PBEsol gives PbGe2Si7 (No. 160) a heat of formation of 0.1 eV/atom. PBEsol predicts that GeSi5 (No. 119) (-1% equibiaxial strain in (110)) has an a-axis lattice constant of 3.872 angstrom, a c of 16.25 angstrom, a ρ of 2.905 g cm⁻³, a ⟨d_NN⟩ of 2.356 angstrom, a shortest Ge–neighbor distance in the first coordination shell of 2.385 angstrom and a maximum distance from Ge to its first-shell neighbors of 2.385 angstrom. LDA gives a 2D sheet of Ni3VTe8 (remark: not the ground state) a WF of 4.7 eV. r2SCAN predicts that V2GeO4F2 (Pnma) has an average volume per atom of 11 Å3/atom. Experimentally, it has a volume of 11.33 Å³/atom (diffraction). LAK predicts that ordered CdSe0.5Te0.5 (No. 156) (+2.25% equibiaxial strain in (0001)) has a calculated E_g (direct) of 0.755 eV. PBE predicts that thortveitite (scandium pyrosilicate) (+1% equibiaxial strain in (001)) has an a-axis lattice constant of 6.619 angstrom, a unit-cell edge length b of 8.664 angstrom, a c of 4.694 angstrom, a ρ of 3.271 g cm⁻³, a ⟨d_NN⟩ of 1.727 angstrom and a shortest Si–neighbor distance in the first coordination shell of 1.628 angstrom. As measured, Sc2Si2O7 (C2/m) has a = 6.505, b = 8.501, c = 4.68 Å (295 K, powder X-ray diffraction, on the paper's own axes). As measured, unstrained Sc2Si2O7 (C2/m) has a density of 3.39 g/cm³. SevenNet-0 (machine-learned potential) predicts that HfZr3O8 (P-4m2) (-2.4% biaxial strain in the (001) plane) has a strain energy E_s of 21.37 meV/atom and an average of the two in-plane principal stresses (tension taken as positive) of -12.44 GPa. EAM (force field) gives Co5Pt2Cu (P3m1) (+0.5% biaxial strain in the (0001) plane) an average volume per atom of 12 Å3/atom. PET-OMat-S (machine-learned potential) predicts that MgPbSSe (No. 123) has a heat of formation of -0.8 eV/atom. PBEsol gives NiAs-type molybdenum mononitride (under uniaxial strain of +1.5% in the [11-20] direction) an average volume per atom of 10 Å3/atom. Experimentally, unstrained MoN (P63mc) has a volume of 10.01 Å³/atom (diffraction). PBE+U gives VAu3O4 (No. 15) an average volume per atom of 19 Å3/atom. PBE predicts that ordered ReS1.5Te0.5 (No. 156) has a near-Fermi-level density of states (DOS, window half-width ≈ 0.2 eV) of 0.692 states/eV per atom, a spin polarization around the Fermi energy of 20.80 % and a maximum atom-resolved spin moment of 0.441 Bohr magnetons.